When Mg3AlB8 (space group P6/mmm) is calculated with HSE, the density of states within about 0.4 eV of the Fermi energy is 0.153 states/eV per atom.
We ran HSE on Sr2N2Cl (space group C2/c) (remark: doubtful: a missing or small moment may come from starting with too little spin, or none) and found that its density of states within about 0.2 eV of the Fermi energy is 0.134 states/eV per atom.
We ran HISS on CaAgCuSi2 (space group I-4m2) (at 4.5 GPa) and found that its density of states within about 0.2 eV of the Fermi energy is 0.231 states/eV per atom.
When ZrZnCuIn (space group F-43m) is calculated with rSCAN, the heat of formation is -0.19 eV/atom.
We ran r²SCAN on CaZn2 (space group Fd-3m) and found that its density of states within about 0.2 eV of the Fermi energy is 0.473 states/eV per atom, its ħω_p (directional average) is 6.121 eV and its bulk resistivity × MFP, directional mean is 10.82 10⁻¹⁶ Ω m².
We ran r²SCAN on ZrAlC (space group P4/nmm) and found that its heat of formation is -0.66 eV/atom.
We ran GGA-PBEsol on Rb3WO3F3 (space group R3) (shear strain of +3% between the [1-100] and [11-20] directions) and found that its lowest zone-centre optic mode frequency (negative when imaginary) is 47.61 cm⁻¹, its ε_∞ (isotropic average) is 2.538 and its n_∞ (orientational average) is 1.593.
When barium digermanide (BaGe2) (space group R-3m) is calculated with HSE, the density of states within about 0.2 eV of the Fermi energy is 0.145 states/eV per atom.
When ordered Sc0.25Ga0.25Al0.5N (space group P4mm) (P = 6 GPa) is calculated with r²SCAN, the a is 2.983 angstrom, the c is 8.303 angstrom, the ρ_calc is 5.050 g cm⁻³, the average nearest-neighbor distance is 1.995 angstrom, the shortest Al–neighbor distance in the first coordination shell is 1.930 angstrom and the maximum first-shell Al–neighbour separation r_max is 2.110 angstrom.
We ran MACE-MPA-0+D3(BJ) (machine-learned potential) on Ba2GaSbO6 (space group Fm-3m) and found that its V/N is 13.4 Å³/atom.
We ran r²SCAN on HfTa2W3 (space group P-3m1) (using the TiTa2W3 cell parameters) and found that its intrinsic resistivity at 300 K is 16.1 μΩ·cm.
When HfV3C4 (space group Pm-3m) is calculated with PET-MAD-S 1.6 (machine-learned potential), the V/N is 9.9 Å³/atom.
When Ti4AuC2Sb (space group P-6m2) is calculated with HSE, the calculated band-gap energy is 0.00 eV.
We ran r²SCAN+D3(BJ)-ATM on YLu3O8 (space group Cm) (remark: doubtful: it includes the strain energy of another functional's geometry) and found that its heat of formation is -3.25 eV/atom.
We ran OFR2 on Li5H4F (space group R-3m) and found that its V/N is 7.8 Å³/atom.
When Sr2CdO3 (space group Imm2) (+0.8% (001) biaxial strain) is calculated with r²SCAN, the lowest zone-centre optic mode frequency (negative when imaginary) is 26.36 cm⁻¹.
We ran GGA-PBEsol on MnRe2FeB4 (space group Pm) and found that its density of states within about 0.4 eV of the Fermi energy is 0.648 states/eV per atom, its spin polarization ratio near the Fermi energy is -24.00 %, its arithmetic mean of the Voigt and Reuss shear moduli is 146.7 GPa, its polycrystalline Young's modulus (Hill) is 383.1 GPa, its highest phonon frequency at q = 0 for the cell used in the calculation is 793.4 cm⁻¹ and its maximum atom-resolved spin moment is 1.569 μ_B.
We ran LDA on ordered In0.4Al0.6P0.8As0.2 (space group R3m) (using the In2Ga3P4As cell parameters) and found that its calculated smallest valence-to-conduction band gap at the same k-point is 0.974 eV.
When Mn2OsSi (space group Pmmm) (using the Mn2FeSi cell parameters) is calculated with PBEsol+DMFT, the calculated band-gap energy is 0.00 eV.
We ran TM on Rb3ClBr2 (space group P-3m1) and found that its V/N is 38.4 Å³/atom.
We ran LDA on NbV2Ga3 (space group C2/m) and found that its heat of formation is -0.24 eV/atom.
When BaIn2O4 (space group P21/m) is calculated with HSE, the calculated band-gap energy is 3.74 eV. Measurements on BaIn2O4 (monoclinic, P21/c) find a band gap of 2.8 eV (powder, diffuse reflectance).
When BaRuP (space group P4/nmm) is calculated with MACE-MPA-0 (machine-learned potential) (remark: without LO-TO splitting), the ω_max(Γ) is 319 cm⁻¹.
We ran rev-vdW-DF2 on LuCu4In (space group F-43m) and found that its calculated band-gap energy is 0.00 eV.
We ran PBE0 on Ba2CN2BrI (space group Cm) (P = 6 GPa) and found that its calculated smallest valence-to-conduction band gap at the same k-point is 5.742 eV.
We ran HSE on Tl2SCl6 (space group Immm) (using the K2SCl6 cell parameters) and found that its calculated band-gap energy is 2.94 eV.
We ran r²SCAN on Mn2CoIn (space group F-43m) (-1% biaxial strain in the (111) plane) (remark: not the ground state) and found that its total magnetic moment per atom is 2.07 μ_B/atom. In the lab, unstrained Mn2CoIn (F-43m) shows a saturation moment per atom of 0.475 μB (polycrystal, 5 K, SQUID).
We ran GGA-PBEsol on ordered YTa0.5Nb0.5O4 (space group P2) and found that its heat of formation is -3.30 eV/atom.
When hexagonal close-packed metallic lithium is calculated with WC, the V/N is 20.3 Å³/atom. As measured, it has a volume of 21.34 Å³/atom (78 K, diffraction).
We ran rVV10 on CaPbTeBr2 (space group P2/m) and found that its electron band mass is 0.32 m_e.
When HfTaNbMo3 (space group Cmm2) is calculated with HSE, the V/N is 17.1 Å³/atom.
When MgZn4Te5 (space group I-4m2) is calculated with HSE, the calculated smallest valence-to-conduction band gap at the same k-point is 2.291 eV, the reciprocal of the direction-averaged inverse hole effective mass is 0.276 m_e, the arithmetic mean of the Voigt and Reuss shear moduli is 21.20 GPa, the polycrystalline Young's modulus (Hill) is 54.99 GPa, the C11 is 78.82 GPa and the C12 is 20.38 GPa.